{"compound": "scheelite WSrO₄", "method": "r²SCAN+D4", "remark": "without LO-TO splitting", "maximum zone-center phonon frequency (no LO-TO splitting) [1/cm]": 934, "experimental value": "highest zone-centre phonon = 921 cm⁻¹ (room-temperature Raman scattering)"}
{"compound": "MAX-phase V₂GeC", "method": "OFR2", "remark": "without LO-TO splitting", "maximum zone-center phonon frequency (no LO-TO splitting) [1/cm]": 666}
{"compound": "Ag2WO4", "space_group": "Pnn2", "method": "vdW-DF3-opt2", "remark": "without LO-TO splitting", "maximum zone-center phonon frequency (no LO-TO splitting) [1/cm]": 850, "experimental value": "Ag2WO4 (Fd-3m): highest zone-centre phonon = 912 cm⁻¹ (powder, micro-Raman)"}
{"compound": "chalcopyrite CuInS2", "space_group": "I-42d", "method": "BLYP", "remark": "without LO-TO splitting", "maximum zone-center phonon frequency (no LO-TO splitting) [1/cm]": 279, "experimental value": "highest zone-centre phonon = 328 cm⁻¹ (infrared spectroscopy)"}
{"compound": "EuF₂", "space_group": "#225", "method": "r²SCAN0", "remark": "without LO-TO splitting", "maximum zone-center phonon frequency (no LO-TO splitting) [1/cm]": 290}
{"compound": "rock-salt RbI", "space_group": "Fm-3m", "method": "r²SCAN+D4", "remark": "without LO-TO splitting", "maximum zone-center phonon frequency (no LO-TO splitting) [1/cm]": 78, "experimental value": "RbI (Fm-3m): highest zone-centre phonon = 76 cm⁻¹ (film, far-infrared transmission)"}
{"compound": "NdGaO3", "space_group": "Pnma", "method": "AM05", "remark": "without LO-TO splitting", "maximum zone-center phonon frequency (no LO-TO splitting) [1/cm]": 663}
{"compound": "rock-salt SnTe", "space_group": "Fm-3m", "method": "BLYP", "remark": "negative for an imaginary frequency, so the structure is unstable in this method; without LO-TO splitting", "maximum zone-center phonon frequency (no LO-TO splitting) [1/cm]": -68, "experimental value": "zone-centre TO phonon = 3.2 meV (rock salt, 4 K)"}